First-principles data

With DFT (r2SCAN), we obtain for a (0 0 1)-oriented surface of stranskiite (Zn$_2$CuAs$_2$O$_8$) (thickness t = 18.8 Å) an electron affinity of 6.05 eV.

With RPBE, we obtain for the GeSiO$_4$ (1 1 0) surface (space group #20) (thickness t = 5.1 Å) an electron affinity of 3.67 eV.

Calculations on a (1 1 0)-oriented surface of rutile (titania) (thickness t = 6.5 Å) with DFT (PBEsol) yield an electron affinity of 5.15 eV. In experiments on TiO2 (rutile, P42/mnm), the electron affinity is 4 eV (single crystal, vacuum-reduced n-type, derived using Au work function 4.9 eV, Au Schottky barrier height).

With r²SCAN+rVV10, we obtain for Ta$_{\mathrm{Mo}}$ in a sheet of molybdic oxide (MoO$_3$) (Ta doping level: 25%) (remark: doubtful) an electron affinity of 7.89 eV.

With optB88-vdW, we obtain for an atomically thin sheet of GST-124 (GeSb$_2$Te$_4$) (space group #160) (thickness 1 layer) (remark: doubtful) an electron affinity of 4.40 eV.

With DFT (PBE), we obtain for the SnSi$_2$Ge$_3$ (1 0 0) surface (space group #119) (4.0-Å-thick slab passivated with hydrogen) an electron affinity of 3.28 eV.

With DFT (PBEsol), we obtain for the GaInO$_3$ (0001) surface (space group #148) (thickness t = 4.8 Å) an electron affinity of 4.18 eV.

Calculations on the CdSb-type zinc monoantimonide (0 1 0) surface (thickness t = 3.8 Å) with DFT (PBE) yield an electron affinity of 3.64 eV.

Calculations on an atomically thin sheet of V$_2$ZrO$_6$H$_2$ (space group #164) (thickness 1 layer) with PBE+D3(BJ) yield an electron affinity of 5.05 eV.

Calculations on the Si$_2$GeSn (11$\bar{2}$0) surface (space group #156) (8.2-Å-thick slab passivated with hydrogen) with DFT (r2SCAN) yield an electron affinity of 3.28 eV.

With DFT (r2SCAN), we obtain for the HfZrO$_4$ (0 1 0) surface (space group #59) (thickness t = 7.1 Å) an electron affinity of 2.09 eV.

Calculations on the AgBa$_2$Sb (1 1 0) surface (space group #225) (thickness t = 11.6 Å) with DFT (PBE) yield an electron affinity of 2.65 eV.

Calculations on a (11$\bar{2}$0)-oriented surface of aluminium oxide (Al$_2$O$_3$) (space group #148) (thickness t = 9.6 Å) with BLYP+D3(BJ) yield an electron affinity of 3.27 eV. As measured, Al2O3 (phase not stated) has an electron affinity of 1.92 eV.

Calculations on the Cd$_2$SSe (11$\bar{2}$0) surface (space group #166) (thickness t = 3.9 Å) with DFT (PBE) yield an electron affinity of 4.19 eV.

With DFT (PBE), we obtain for the (11-20) surface of wurtzite InSb (space group P63mc) (11.7 Å film) an electron affinity of 4.01 eV. In the lab, InSb (cubic, F-43m) shows an electron affinity of 4.59 eV.

With PBEsol+D3, we obtain for the (100) surface of beta-Ga2O3 (space group C2/m) (11.9 Å film) an electron affinity of 4.87 eV. As measured, it has an electron affinity of 4 eV (single crystal, (100) face, photoemission spectroscopy).

Calculations on a sheet of Ge2SSe (space group Pmc21) (2 layers) with rev-vdW-DF2 (remark: doubtful) yield an electron affinity of 3.63 eV.

With DFT (LDA), we obtain for the Al$_5$PAs$_3$Sb (11$\bar{2}$0) surface (space group #160) (thickness t = 8.1 Å) an electron affinity of 4.25 eV.

With DFT (LDA), we obtain for a (10$\bar{1}$0)-oriented surface of low quartz (silicon dioxide) (thickness t = 5.7 Å) an electron affinity of 4.91 eV. When SiO2 (amorphous) is measured, the electron affinity is 0.9 eV (300 K, approximate).

With hybrid DFT (HSE06), we obtain for the GaIn$_2$As$_3$ (11$\bar{2}$0) surface (space group #156) (thickness t = 8.6 Å) an electron affinity of 3.86 eV.

Calculations on Se substituting for Te in a sheet of WTe2 (1 in 24) with DFT (PBE) yield an electron affinity of 3.43 eV.

Calculations on the (111) surface of diamond cubic Si (space group Fd-3m) (9.4 Å film, hydrogen-capped) with WC yield an electron affinity of 3.59 eV.

With RPBE, we obtain for the SnGe$_3$ (11$\bar{2}$0) surface (space group #160) (10.6-Å-thick slab passivated with hydrogen) an electron affinity of 3.90 eV.

With DFT (LDA), we obtain for an atomically thin sheet of CaAsTe$_3$ (space group #148) (3L) an electron affinity of 5.16 eV.